Simulation summary

With HSE06@PBE, we obtain for BiSbS3 in C2, no. 5 (+3% biaxial strain parallel to (001), zero out-of-plane strain) a calculated band gap of 1.54 eV.
Calculations on a 2D sheet of ordered SnS1.25Se0.75 (under an in-plane biaxial strain of +4.8%) with HSE06@PBE yield a calculated band gap of 1.87 eV.
With revPBE+D3(BJ), we obtain for Ga5AlP4As2 in Cm, no. 8 a calculated band gap of 1.51 eV.
Calculations on Pb2SnTiO6 in Pmm2, no. 25 with PBE yield a calculated band gap of 1.91 eV.
Calculations on Ba2TaSnO6 in P4/mmm (+3% biaxial strain in the (001) plane) with PBE yield a calculated band gap of 0.00 eV.
With PBE0, we obtain for Sc2InGaN4 in P3m1, no. 156 (ordered P3m1 structure with 10% unlike-atom pairs) a calculated band gap of 3.03 eV.
With GFN1-xTB (tight binding), we obtain for 4H-silicon carbide (-1% uniaxial strain parallel to [11-20]) a calculated band gap of 2.35 eV. Measurements on unstrained SiC (4H polytype, P63mc) find a band gap of 3.26 eV.
With PBEsol, we obtain for SnSi2O6 in C222, no. 21 a calculated band gap of 3.10 eV.
Calculations on Ga2InAlP4 in P3m1, no. 156 (ordered P3m1 structure with 10% unlike-atom pairs) with LDA yield a calculated band gap of 0.78 eV.
Calculations on Mn6GaSn in P-6m2, no. 187 (antiferromagnetic order between adjacent (0001) planes) with vdW-DF yield a calculated band gap of 0.00 eV.
Calculations on GeSc2Se2Te2 in I-4m2, no. 119 ((001) biaxial strain, ε = +1.6%) with HSEsol yield a calculated band gap of 0.86 eV.
With PBE, we obtain for RhIrO4 in Cmmm, no. 65 (+2% biaxial strain parallel to (100), zero out-of-plane strain) a calculated band gap of 0.00 eV.
With PBE0, we obtain for InB2N2P in P3m1 a calculated band gap of 1.08 eV.
With LAK, we obtain for L21 TiNi2Ga (cell parameters taken from TiNi2Al) a calculated band gap of 0.00 eV.
Calculations on Nb7Co6 mu phase ((0001) biaxial strain, ε = +3%) with PBE yield a calculated band gap of 0.00 eV.
Calculations on BaSrRu2O6 in Imm2, no. 44 ((001) biaxial strain, ε = +1%) with HSE06 yield a calculated band gap of 0.00 eV.
With LDA (VWN), we obtain for Sc4AlN5 in Immm (+4.5% biaxial strain in the (001) plane) (remark: doubtful: the gap is so narrow that the bands may be crossed or inverted) a calculated band gap of 0.07 eV.
With PBEsol, we obtain for NaIO2Cl2 in Cmcm, no. 63 a calculated band gap of 2.89 eV.
With HSEsol, we obtain for scandium aluminate in C2/c, no. 15 (P = 12 GPa) a calculated band gap of 5.88 eV.
Calculations on Zr2N2O in P21/m (-3% biaxial strain in the (001) plane) with PBE0@PBE yield a calculated band gap of 2.83 eV.
Calculations on Na3BN2 in P21/c, no. 14 ((100) biaxial strain, ε = +1.6%) with rev-vdW-DF2 yield a calculated band gap of 1.61 eV.
With r2SCAN, we obtain for TiVSi4 in F222, no. 22 (P = 6 GPa) a calculated band gap of 0.00 eV.
Calculations on vanadium monoxide in I4/mmm, no. 139 with LAK yield a calculated band gap of 0.92 eV.
With r2SCAN, we obtain for ordered Si0.5Ge0.5 in Ama2, no. 40 (+0.8% uniaxial strain parallel to [100]) a calculated band gap of 0.61 eV. Measurements on Si0.5Ge0.5 (alloy, amorphous) find an optical gap of 1.45 eV (film, hydrogenated a-Si,Ge:H, about 50 at.% Ge, glow discharge, Tauc plot).